Computed values

formula & symmetry & case & method & remark & result & measured \\
\hline
hexagonal Al1 Bi1 La2 O6 & P6̄m2 & - & SCAN & - & hole mass (harmonic mean over directions) 1.054 m_e & - \\
tetragonal Ge1 Pb3 Se4 & P4/mmm & - & r²SCAN & - & hole mass (harmonic mean over directions) 0.119 m_e & - \\
In5AlP6 & Cm & - & r²SCAN & - & hole mass (harmonic mean over directions) 0.228 m_e & - \\
3C-SiC & F4̄3m & +3% uniaxial deformation along [110], cell otherwise fixed & vdW-DF-cx & - & hole mass (harmonic mean over directions) 0.500 m_e; energy relative to the unstrained cell 14.07 meV/atom; uniaxial stress, positive in tension 13.81 GPa & unstrained SiC (3C, F-43m): hole mass = 0.45 m_e \\
rhombohedral Cd1 S4 Se1 Zn4 & R3m & +2.25% [11̄00]/[0001] shear strain & GGA-PBE & - & hole mass (harmonic mean over directions) 0.411 m_e; energy relative to the unstrained cell 0.767 meV/atom; shear stress 0.496 GPa & - \\
trigonal C3 Si2 Ti1 & P3m1 & - & LDA & doubtful & hole mass (harmonic mean over directions) 0.805 m_e & - \\
GaAl2P3 & I-4m2 & +2% biaxial strain in the (100) plane & LDA & - & hole mass (harmonic mean over directions) 0.293 m_e; energy relative to the unstrained cell 9.060 meV/atom; mean in-plane stress, positive in tension 3.574 GPa & - \\
Na2Si2O5 & Ccc2 & +1% biaxial strain in the (001) plane & GGA-PBE & doubtful & hole mass (harmonic mean over directions) 3.906 m_e & - \\
tetragonal Al2 Cd1 S4 & I4̄ & at p = 4 GPa & PBE+D3(BJ) & doubtful & hole mass (harmonic mean over directions) 0.550 m_e & - \\
monoclinic Ag2 Cs3 K1 Sb2 & Pm & - & GGA-PBE & doubtful & hole mass (harmonic mean over directions) 1.848 m_e & - \\
Ag6AsPS6 & R3 & +2.4% uniaxial strain along [0001], other dimensions held & GGA-PBEsol & - & hole mass (harmonic mean over directions) 0.544 m_e; energy relative to the unstrained cell 0.905 meV/atom; uniaxial stress, positive in tension 0.663 GPa & - \\
tetragonal Ca2 O8 Te1 W1 & I4̄ & (100) biaxial strain, ε = -2% & r²SCAN & doubtful & hole mass (harmonic mean over directions) 3.074 m_e & - \\
rhombohedral Al3 O6 Y1 & R3 & - & r2SCAN+D3(BJ) & doubtful & hole mass (harmonic mean over directions) 1.098 m_e & - \\
monoclinic ordered In₀.₇₅Ga₀.₂₅N & C2/m & (001) biaxial strain, ε = -1.6% & GGA-PBE & doubtful & hole mass (harmonic mean over directions) 0.873 m_e & - \\
anatase-type SnO₂ & - & keeping the ZrO₂ lattice & vdW-DF2 & doubtful: the gap is so narrow that the bands may be inverted & hole mass (harmonic mean over directions) 5.115 m_e & - \\
InGaAlAs3 & Cm & -1% uniaxial strain along [001] & GGA-PBEsol & - & hole mass (harmonic mean over directions) 0.098 m_e; energy relative to the unstrained cell 0.503 meV/atom; uniaxial stress, positive in tension -0.630 GPa & - \\
monoclinic ordered Mg₀.₇₅Cd₀.₂₅O & Cm & at p = 4 GPa & LDA & - & hole mass (harmonic mean over directions) 2.142 m_e & - \\
rhombohedral ordered In₀.₅Ga₁.₅O₃ & R3 & (0001) biaxial strain, ε = +2% & GGA-PBEsol & - & hole mass (harmonic mean over directions) 1.820 m_e; energy relative to the unstrained cell 9.920 meV/atom; mean in-plane stress, positive in tension 7.821 GPa & - \\
cubic O2 Ti1 & Fd3̄m & at p = 1.5 GPa & WC & doubtful & hole mass (harmonic mean over directions) 1.286 m_e & O2 Ti1 (anatase, I41/amd) at ambient pressure: hole mass = 0.8 m_e \\
B3N2P & Imm2 & +1.6% uniaxial strain along [100] & mBJ & doubtful & hole mass (harmonic mean over directions) 0.459 m_e & - \\
monoclinic ordered In₀.₈₇₅Al₀.₁₂₅N & Cm & - & r²SCAN & - & hole mass (harmonic mean over directions) 0.207 m_e & - \\
orthorhombic Ga1 N3 Sc1 Y1 & Imm2 & - & r²SCAN & - & hole mass (harmonic mean over directions) 0.500 m_e & - \\
rock-salt CaS & Fm3̄m & - & r²SCAN & - & hole mass (harmonic mean over directions) 0.526 m_e & - \\
AlB3P4 & P-6m2 & - & LDA & - & hole mass (harmonic mean over directions) 0.536 m_e & - \\
β-CrPO₄ & Cmcm & +3% (001) biaxial strain, out-of-plane dimension fixed & GGA-PBEsol & not the ground state & hole mass (harmonic mean over directions) 2.211 m_e; largest spin moment on one atom 2.809 μB; energy relative to the unstrained cell 18.70 meV/atom; mean in-plane stress, positive in tension 9.793 GPa & CrPO4 (Cmcm): ordered moment = 2.55 μB (for Cr, give or take 0.1, at 5 K, by neutron diffraction, on a powder) \\
In3GaSe4 & P3m1 & -1% biaxial strain in the (0001) plane & PBE+D3(BJ) & - & hole mass (harmonic mean over directions) 0.162 m_e & - \\
AlGa3O6 & Cm & +2% uniaxial strain along [001] & GGA-PBE & - & hole mass (harmonic mean over directions) 3.443 m_e; energy relative to the unstrained cell 2.849 meV/atom; uniaxial stress, positive in tension 4.458 GPa & - \\
CaB2I8 & P-3m1 & - & PBE+D3(BJ) & - & hole mass (harmonic mean over directions) 2.315 m_e & - \\
TaVO5 & P21/m & +1.2% biaxial strain in the (001) plane & GGA-PBEsol & - & hole mass (harmonic mean over directions) 2.356 m_e; energy relative to the unstrained cell 2.279 meV/atom; mean in-plane stress, positive in tension 2.488 GPa & - \\
tetragonal Ba2 O6 Pb1 Zr1 & P4/mmm & - & LDA (VWN) & - & hole mass (harmonic mean over directions) 0.867 m_e & - \\
tetragonal O6 Sn1 Sr2 Zr1 & I4/m & (110) biaxial strain, ε = -1% & GGA-PBE & doubtful & hole mass (harmonic mean over directions) 2.422 m_e & - \\
vacancy-ordered double perovskite Rb₂SnCl₆ & - & - & AM05 & doubtful & hole mass (harmonic mean over directions) 1.645 m_e & - \\